DFT results

| formula | space group | case | theory | remark | calculated direct band gap [eV] | experiment |
|---|---|---|---|---|---|---|
| TaNbO5 (tantalum niobium oxide) | No. 12 | at 1.5 GPa | r2SCAN | - | 2.348 | - |
| ordered SnS1.25Se0.75 | No. 8 | Cm order with 33% unlike pairs | HSE06@PBE | - | 1.266 | SnS1.25Se0.75 (alloy, P-3m1): optical gap = 1.71 eV (300 K, piezoreflectance) |
| ordered ZnGa0.5Al1.5O4 | No. 8 | -1.5% biaxial strain in the (001) plane | PBE | - | 2.254 | - |
| ordered GeS0.5Te0.5 | No. 8 | +2% biaxial strain in the (001) plane, other dimensions held | PBEsol+SOC | doubtful: the gap is so narrow that the bands may be crossed or inverted | 0.592 | - |
| AlF3 | Pm-3m | started as Pm-3m | HSE06@PBE | - | 10.53 | AlF3 (R-3c): band gap = 11.0 eV (approximate value) |
| ordered Mg0.125Zn0.875Se | No. 6 | - | HSE06@PBE | - | 2.492 | - |
| BaSrHf2O6 | P4/mmm | - | HSE06@PBE | - | 5.713 | - |
| ordered Zr0.75Ti0.25S2 | No. 25 | - | r2SCAN0 | - | 2.940 | - |